Calculated properties

- GaScO3 (space group No. 167): GGA-PBEsol volume 11 Å³/atom
- Ti4NbN5 (space group No. 166), uniaxially strained by -1.6% along [0001]: PET-OMat-S (machine-learned potential) volume 10 Å³/atom
- SrTiO3 (space group No. 99): GGA-PBE volume 12 Å³/atom; vs expt.: SrTiO3 (Pm-3m): volume = 11.91 Å³/atom (diffraction)
- VCoSi (space group No. 216), biaxial ε∥ = -3%, (001) plane: SevenNet-l3i5 (machine-learned potential) volume 13 Å³/atom; vs expt.: unstrained VCoSi (Pnma): volume = 12.23 Å³/atom (293 K, diffraction)
- BaSrBi (space group No. 139), biaxial ε∥ = -2%, (001) plane: SevenNet-0 (machine-learned potential) volume 42 Å³/atom
- rock-salt LiCl (space group No. 225), biaxial ε∥ = +2%, (001) plane: r2SCAN meta-GGA (remark: doubtful) volume 17 Å³/atom; vs expt.: unstrained LiCl (Fm-3m): volume = 17.00 Å³/atom (diffraction)
- RhCuAl2 (space group No. 225): PET-OMat-S (machine-learned potential) volume 13 Å³/atom
- YSc2AlN4 (space group No. 119): r2SCAN meta-GGA volume 12 Å³/atom